niobium zinc aluminum carbide Nb$_{4}$ZnAlC$_{2}$ (No. 187) by PET-OMat-S (machine-learned potential) -> min. optical phonon freq. at Γ (imag. as negative) 68.57 cm⁻¹
lanthanum platinum palladium boride La$_{2}$Pt$_{2}$Pd$_{4}$B (No. 139) by PBEsol -> ΔE$_{f}$ -0.82 eV/atom
C$_{6}$H$_{7}$IO$_{3}$ (No. 1) by r2SCAN+D3(BJ) (remark: doubtful) -> reciprocal of the direction-averaged inverse hole effective mass 5.814 m₀
intermetallic Fe$_{3}$Cu$_{5}$ (No. 10), at 16 GPa by HSE06 -> theoretical E$_{g}$ 0.00 eV
intermetallic HgSnBi$_{2}$ (No. 123) by RPA@r2SCAN -> ΔE$_{f}$ 0.14 eV/atom
C$_{10}$Cl$_{8}$ (No. 14) by r2SCAN+D3(BJ) -> atomic volume 18.1 Å^3/atom; vs experiment: volume = 17.53 Å³/atom (100 K, diffraction)
Ca$_{6}$SO$_{2}$I$_{6}$ (No. 162) by rVV10 -> electron band mass 0.76 m₀
calcium magnesium telluride Ca$_{2}$MgTe$_{3}$ (No. 71) by PBEsol (remark: doubtful) -> electron band mass 0.36 m₀
titanium nickel silicide Ti$_{2}$NiSi$_{2}$ (No. 127), on the lattice of Ti2IrSi2 by TM -> density of states N(E) averaged over approximately E$_{F}$ ± 0.2 eV 0.550 states/eV per atom
FeIr3 (I4/mmm) by HSE06 -> atomic volume 13.8 Å^3/atom
L12 AlCo$_{3}$, +3% biaxial strain in the (001) plane by PET-OMat-S (machine-learned potential) -> energy difference ΔE with respect to the unstrained lattice 0.221 meV per atom, average in-plane normal stress (+ tensile, − compressive) -1.636 GPa
intermetallic Co$_{2}$Al$_{5}$ (No. 166), spins ferromagnetic by mTASK -> theoretical E$_{g}$ 0.00 eV
C$_{6}$H$_{12}$Cl$_{2}$HgN$_{4}$O$_{3}$ (No. 2) by SevenNet-0+D3(BJ) (machine-learned potential) -> ΔE$_{f}$ -0.51 eV/atom
intermetallic Co$_{4}$Pd$_{3}$Ni$_{3}$ (No. 156), +2% uniaxial strain along [11-20] by PBEsol -> density of states N(E) averaged over approximately E$_{F}$ ± 0.2 eV 1.157 states/eV per atom, electron spin polarization in an energy window around E$_{F}$ -68.49 %, maximum local spin moment 1.891 μ_B, energy difference ΔE with respect to the unstrained lattice 3.474 meV per atom, σ$_{uniaxial}$ (tensile > 0) 4.392 GPa
ordered In$_{0.25}$Al$_{0.75}$Se (No. 186) by TASK -> energy at which optical absorption first reaches 10 per micrometre 3.605 eV, reflectance (589 nm) 18.03 %, RI at 589 nm 2.476, optical constant k at λ = 589 nm 0.000, RI at 193 nm 2.878, optical constant k at λ = 193 nm 1.846
intermetallic Sc$_{4}$IrNi$_{2}$Zn (No. 166), -1.5% uniaxial strain along [1-100] by BEEF-vdW -> density of states N(E) averaged over approximately E$_{F}$ ± 0.2 eV 0.644 states/eV per atom
yttrium scandium oxide Y$_{2}$Sc$_{2}$O (No. 123), at 2 GPa by r2SCAN -> atomic volume 21.3 Å^3/atom
strontium uranium copper sulfide Sr$_{2}$UCu$_{2}$S$_{5}$ (No. 12), +3% uniaxial strain along [001], other dimensions held by HISS -> net magnetic moment μ 0.20 μ_B/atom
ordered CdAl$_{1.5}$Ga$_{0.5}$Te$_{4}$ (No. 5) by HSE06 -> cell parameter a 8.818 Å, lattice parameter b 11.86 Å, c 8.817 Å, volumetric mass density 5.027 g/cm^3, avg. NN distance r$_{NN}$ 2.662 Å, cell angle beta (conventional cell) 90.00 °
ordered Sr$_{0.5}$Ca$_{0.5}$PdSn$_{2}$Si (No. 5), on the lattice of SrCaPd2Ga4Si2 by PBEsol -> density of states N(E) averaged over approximately E$_{F}$ ± 0.2 eV 0.419 states/eV per atom
CaIrO3-type MgSiO$_{3}$, at 4.5 GPa by LAK -> reflectance (589 nm) 7.156 %, RI at 589 nm 1.730, optical constant k at λ = 589 nm 0.000, RI at 193 nm 1.917, optical constant k at λ = 193 nm 0.006; vs experiment: MgSiO3 (clinoenstatite) at ambient pressure: refractive index = 1.66 (at 589 nm, single value)
cesium silver platinum fluoride CsAgPtF$_{6}$ (No. 149), on the lattice of RbAgPtF6 by r2SCAN -> elastic stiffness constant C$_{11}$ 51.91 GPa, elastic stiffness constant C$_{12}$ 60.22 GPa, elastic stiffness constant C$_{13}$ 31.99 GPa, elastic stiffness constant C$_{33}$ 27.14 GPa, elastic stiffness constant C$_{44}$ 16.92 GPa
intermetallic CoNb$_{6}$ (No. 139), +1.5% uniaxial strain along [001] by r2SCAN -> cell parameter a 3.234 Å, c 22.65 Å, volumetric mass density 8.642 g/cm^3, avg. NN distance r$_{NN}$ 2.775 Å, shortest bond length from Co to its first coordination sphere 2.717 Å, maximum first-shell Co–neighbour separation r$_{max}$ 2.717 Å
InSiO$_{3}$ (No. 162) by PBEsol -> reciprocal of the direction-averaged inverse hole effective mass 0.973 m₀